First-principles data

Calculations on monoclinic Nb2Mo2O11 (C2/m) with HSE06 yield a calculated band gap of 3.54 eV. With HSE06, we obtain for KSbO3 (Fd-3m) a calculated band gap of 3.25 eV. Experimentally, Cs2TeI6 (Fm-3m) has an optical gap of 1.59 eV (approximate, UV-visible diffuse reflectance). With HSE06, we obtain for vacancy-ordered double perovskite Cs2TeI6 a calculated band gap of 1.77 eV. With r2SCAN+rVV10, we obtain for tetragonal Cs2Cd5Te6 (P-4m2) a calculated band gap of 0.99 eV. With HSE06, we obtain for rhombohedral LuYAg2Se4 (R-3m) a calculated band gap of 2.38 eV. Measurements on Cu3AsS4 (I-42m) find a band gap of 1.2 eV. With HSE06, we obtain for luzonite Cu3AsS4 a calculated band gap of 0.74 eV. With r2SCANh, we obtain for rhombohedral AlSi4C4N (R3m) a calculated band gap of 2.15 eV. Calculations on orthorhombic HPO3 (Pbcm) with HSE06 yield a calculated band gap of 8.16 eV. With HSE06, we obtain for trigonal Ga2HfBr6 (P-31m) a calculated band gap of 2.96 eV. Calculations on Ni2SiO4 spinel with r2SCAN yield a calculated band gap of 2.64 eV. Calculations on tetragonal RbBr2Cl (P4/mmm) with HSE06 yield a calculated band gap of 2.91 eV. With DD-r2SCANH with spin-orbit coupling, we obtain for tetragonal NaLi2GaP2 (P-4m2) a calculated band gap of 1.85 eV. When SnS2 (P-3m1) is measured, the band gap is 2.1 eV (n-type). Calculations on 2H-SnS2 (P-3m1) with HSE06 yield a calculated band gap of 2.39 eV. With HSE06, we obtain for rhombohedral Sc3CNCl2 (R3m) a calculated band gap of 1.18 eV. Calculations on orthorhombic Cs2TlF5 (Cmcm) with HSE06 yield a calculated band gap of 5.02 eV. Calculations on tetragonal Na4TlI5 (I4/m) with HSE06 yield a calculated band gap of 3.75 eV. With HSE06, we obtain for orthorhombic BaMn2S3 (Cmcm) a calculated band gap of 2.77 eV. Experiment gives RhTeCl (Cm) a band gap of 0.7 eV (295 K, transmission EELS onset). With r2SCAN+rVV10, we obtain for monoclinic RhTeCl (P2/m) (no spin) a calculated band gap of 0.00 eV. Calculations on TaI4Br (P-1) with r2SCAN+rVV10 yield a calculated band gap of 1.24 eV. Calculations on cubic ordered BaZr0.75Ti0.25O3 (Im-3m) with HSE06 yield a calculated band gap of 4.17 eV. Calculations on Al2B2P2O11 (C2) with r2SCAN yield a calculated band gap of 6.42 eV. Calculations on tetragonal Li3NbO4 (I-42m) (start: r²SCAN) with GW (G0W0 from r2SCAN) yield a calculated band gap of 8.01 eV. With r2SCAN, we obtain for orthorhombic YSn (Pnma) a calculated band gap of 0.00 eV. Calculations on rhombohedral Rb2YBiS4 (R-3m) with HSE06 yield a calculated band gap of 2.26 eV. Calculations on Ag2TeSe2S (Cc) with HSEsol yield a calculated band gap of 1.73 eV. With HSE06, we obtain for trigonal Ag3Bi2Te3I3 (P31m) a calculated band gap of 1.95 eV. Calculations on BeV2SiO8 (C2) with DD-r2SCANH yield a calculated band gap of 6.90 eV. Calculations on CsBaYCl6 (P-6) with r2SCANh yield a calculated band gap of 5.37 eV. Calculations on Mg2Zr7Pt (P4/mmm) with r2SCAN yield a calculated band gap of 0.00 eV. Calculations on TlCaI3 (Cmcm) with HSEsol yield a calculated band gap of 4.00 eV. Calculations on hexagonal TmCuSi (P63/mmc) with PBE (remark: 4f levels left out) yield a calculated band gap of 0.00 eV. With HSE06, we obtain for rhombohedral K4HgAs2 (R-3m) a calculated band gap of 1.31 eV.